Calculated properties

When Hf₂TaSi₆ in C222 is calculated with AM05, the volume per atom is 15.1 Å³/atom.

When Cs2Cd2SnTe4 in C2/m is calculated with DFT-PBEsol, the volume per atom is 36.8 Å³/atom.

We ran DFT-HSE06 on Cu₅NiSn₂ in I4/mmm and found that its volume per atom is 14.0 Å³/atom.

We ran SCAN0 on Sc₂InAl₃N₆ in P3̄m1 (-0.8% biaxial strain in the (0001) plane) and found that its volume per atom is 9.7 Å³/atom.

When InAl₂P₂N in P3m1 is calculated with OFR2, the volume per atom is 18.5 Å³/atom.

When BaMgO₂ in P4/nmm is calculated with DFT-r2SCAN, the volume per atom is 15.1 Å³/atom.

We ran DFT-PBEsol on YZn2Ga2 in I4/mmm and found that its volume per atom is 17.6 Å³/atom.

Measurements on unstrained LiSO3F (C2/m) find a volume of 13.50 Å³/atom (diffraction). When LiSO₃F in C2/m (-1.5% biaxial strain in the (001) plane) is calculated with r2SCAN+D3(BJ), the volume per atom is 12.0 Å³/atom.

We ran DFT-HSE06 on HfNb3CN3 in Pm-3m and found that its volume per atom is 10.9 Å³/atom.

When SnPbTe₂ in P4/mmm is calculated with WC, the volume per atom is 32.9 Å³/atom.

We ran PET-MAD-S 1.6 (machine-learned potential) on LiAsN₂ in I4̄2d and found that its volume per atom is 10.9 Å³/atom.

We ran DFT-HSE06 on FePt₂Ni in P4/mmm (+0.5% biaxial strain in the (001) plane) and found that its volume per atom is 13.8 Å³/atom.

When V2TiSiC4 in P3m1 (+2.25% uniaxial strain along [0001]) is calculated with DFT-PBEsol, the volume per atom is 11.4 Å³/atom.

When NbRu₅Si₄ in P4/mmm is calculated with rMS-RPBEl, the volume per atom is 13.0 Å³/atom.

We ran DFT-PBEsol on AlB3N4 in P-4m2 (+3.6% biaxial strain in the (001) plane) and found that its volume per atom is 7.3 Å³/atom.

As measured, KNbO3 (P4mm) has a volume of 12.98 Å³/atom (diffraction). We ran DFT-PBEsol on rhombohedral KNbO₃ in R3m and found that its volume per atom is 12.8 Å³/atom.